Calculated properties

Q: What does revPBE give for a 2D slab of VS2 (uniaxial ΔL/L_0 = +1.5% along the in-plane direction orthogonal to a shortest lattice vector)?
A: The density of states within about 0.2 eV of the Fermi level is 0.845 states/eV per atom, the energy relative to the unstrained cell is 1.792 meV/atom and the uniaxial stress, positive in tension is 1.226 N/m.

Task: estimate the LDA result for LuNiBi (No. 216) (lattice fixed to that of LuNiSb) (remark: doubtful: the gap is so narrow that the bands may be crossed or inverted).
Answer: calculated smallest direct gap 0.784 eV

Q: What does PBE+D3(BJ) give for Hf2SSeTe2 (No. 156) (lattice fixed to that of Mo2SSeTe2)?
A: The mean distance to the nearest neighbour is 2.648 Å and the mean distance from the Hf site to its 6 nearest neighbours is 2.709 Å.

Q: What does PET-OMat-S (machine-learned potential) give for CuAu-ordered InGaSb2 (P-4m2) (-1.6% uniaxial strain along [100]) (remark: without LO-TO splitting)?
A: The top optical phonon is 194 cm⁻¹.

Q: What does PBE give for LaAlRu (Imma) (+2.25% biaxial strain in the (001) plane)?
A: The volume is 20.7 Å³ per atom.

Task: estimate the LDA result for TaSiC2 (No. 156) (remark: doubtful: it includes the strain energy of another functional's geometry).
Answer: energy of formation 0.02 eV per atom

Task: estimate the MACE-MPA-0 (machine-learned potential) result for body-centered cubic Na.
Answer: volume 36.6 Å³ per atom
Measurements on it find a volume of 37.71 Å³/atom (5 K, diffraction).

Q: What does PBEsol give for W4Mo3 (No. 42) (uniaxial [010] strain of +2%)?
A: The lattice constant a is 3.133 Å, the lattice constant b is 4.537 Å, the lattice constant c is 30.93 Å, the density is 15.46 g/cm³, the mean distance to the nearest neighbour is 2.705 Å and the shortest distance from W to its first shell of neighbours is 2.703 Å.

Q: What does PBEsol give for Ca3AsSb (No. 221) (uniaxial [110] strain of +1.2%)?
A: The density is 3.280 g/cm³, the mean distance to the nearest neighbour is 2.935 Å, the shortest distance from Sb to its first shell of neighbours is 3.811 Å, the longest distance from Sb to its first shell of neighbours is 3.881 Å and the mean transverse strain is -0.330 %.

Task: estimate the LDA result for PdPt3Ge2Si2 (No. 6).
Answer: density of states within about 0.2 eV of the Fermi level 0.265 states/eV per atom

Task: estimate the r²SCAN result for Si8CGe7 (C2).
Answer: shortest distance from Si to its first shell of neighbours 1.971 Å and longest distance from Si to its first shell of neighbours 2.410 Å

Q: What does GW (G₀W₀@PBE) give for Mg3ZnO4 (No. 12) (+1.5% equibiaxial strain in (001))?
A: The calculated smallest direct gap is 5.269 eV.

Q: What does PBEsol give for Li4GeCO6 (No. 5) (at 8 GPa)?
A: The mean electron mass is 1.42 electron masses.

Task: estimate the r²SCAN result for InGaZnO4 (No. 160) (-1.5% equibiaxial strain in (0001)).
Answer: energy relative to the unstrained cell 4.876 meV/atom and mean in-plane stress, positive in tension -4.657 GPa

Q: What does PBEsol give for Cd2SSe (No. 123) (uniaxial [001] strain of +0.8%)?
A: The volume is 21.2 Å³ per atom.

Q: What does PET-OMat-S (machine-learned potential) give for zincblende GaBi (No. 216) (uniaxial [001] strain of -0.8%)?
A: The volume is 33.8 Å³ per atom.